Ge2OSc4 (I4/mmm), (100) surface, 10.3 Å thick layer
functional: DFT-PBEsol
workfunction: 3.29 eV

W2C, (11-20) film, about 10 Å thick, with V for the outermost W
functional: DFT-HSE06
remark: doubtful
workfunction: 3.26 eV

CN4VZr4 (I4mm), (110) surface, 9.0 Å thick layer
functional: DFT-HSE06
workfunction: 2.39 eV

CTiV2 (Cmcm), (010) surface, 4.3 Å thick layer
functional: DFT-r2SCAN
workfunction: 3.96 eV

CuNb2, film, in (001) orientation,, ca. 9 Å thick
functional: DFT-r2SCAN
workfunction: 3.61 eV

CaCo4In6 (I-42m), (001) surface, 9.5 Å thick layer
functional: DFT-r2SCAN
workfunction: 4.49 eV

GePd2 (I4/mmm), (100) surface, 13.9 Å thick layer
functional: DFT-r2SCAN
workfunction: 4.70 eV

F6PdRb (R-3m), (11-20) surface, 7.7 Å thick layer
functional: vdW-DF3-opt1
workfunction: 8.84 eV

IrN3Sr3 (P6_3/m), (0001) surface, 7.9 Å thick layer
functional: r2SCAN+D3(BJ)
workfunction: 2.83 eV

PtRuScSn (I-4m2), (100) surface, 4.3 Å thick layer
functional: vdW-DF3-opt1
workfunction: 3.89 eV

Nb2Ni (I4/mcm), (100) surface, 12.3 Å thick layer
functional: DFT-HSE06
workfunction: 3.55 eV

Zr2TaSnSe8 (Pm), sheet, 2 layers
functional: HSE06+D3(BJ)
workfunction: 5.43 eV

ReO3 (P6/mmm), (10-10) surface, 9.3 Å film
functional: DFT-PBEsol
workfunction: 6.47 eV
observed: ReO3 (Pm-3m): work function = 6.75 eV (film, polycrystalline)

MoTa3 (Pmma), (100) surface, 4.6 Å thick layer
functional: optPBE-vdW
workfunction: 4.69 eV

Ge6MoVW (Fmm2), (100) surface, 7.0 Å thick layer
functional: DFT-PBEsol
workfunction: 4.37 eV

AuPd4Sc5 (P4/mmm), (101) surface, 12.8 Å thick layer
functional: DFT-HSE06
workfunction: 3.60 eV

MnCr2O8, neutral Mn-on-Cr antisite in a sheet, 33-atom cell
functional: DFT-r2SCAN
remark: doubtful: the run may have ended in a false, metastable or unconverged electronic or spin state
workfunction: 7.81 eV

MoNbTaW (P4mm), (110) surface, 9.0 Å thick layer
functional: DFT-r2SCAN
workfunction: 4.67 eV

Au9Sn (C2/m), (100) surface, 4.7 Å film
functional: DFT-HSE06
workfunction: 5.29 eV

MnFe2Ni2 (R-3m), (0001) surface, 8.0 Å film
functional: DFT (LDA)
workfunction: 4.92 eV

Ca2Fe2Ge2N (C2/m), (010) surface, 9.8 Å thick layer
functional: DFT-PBEsol
workfunction: 3.85 eV

YHfN2 (R-3m), (11-20) surface, 6.5 Å film
functional: DFT-r2SCAN
workfunction: 3.13 eV

ReS3SeW, free-standing 2D crystal
functional: optB88-vdW
remark: doubtful
workfunction: 4.35 eV

IrLa2 (P-3m1), (10-10) surface, 7.3 Å thick layer
functional: DFT-PBEsol
workfunction: 2.53 eV

Au4InSrZn (I-4m2), (100) surface, 3.5 Å thick layer
functional: DFT-PBEsol
remark: doubtful
workfunction: 4.91 eV

Si4TiZr (Pmma), (100) surface, 5.4 Å thick layer
functional: r2SCAN+D3(BJ)
workfunction: 4.34 eV

anti-CdCl2-type CY2, (11-20) surface, 7.1 Å thick layer
functional: DFT-r2SCAN
workfunction: 2.81 eV
observed: CY2 (R-3m): work function = 2.9 eV (polycrystal, photoelectron spectroscopy)

Au4Cu2Zn3 (C2/m), (001) surface, 11.8 Å thick layer
functional: BEEF-vdW
workfunction: 4.76 eV

AgCuIn2Bi2 (F222), (110) surface, 9.7 Å film
functional: BEEF-vdW
workfunction: 4.28 eV

Cu8Si (I4/mmm), (110) surface, 16.0 Å thick layer
functional: DFT-HSE06
workfunction: 4.38 eV

HfS2Se2V (Cm), free-standing 2D crystal, 1-layer slab
functional: HSEsol
remark: doubtful
workfunction: 6.22 eV

BaCu2Ni (R3m), (11-20) surface, 6.3 Å thick layer
functional: DFT-HSE06
workfunction: 2.85 eV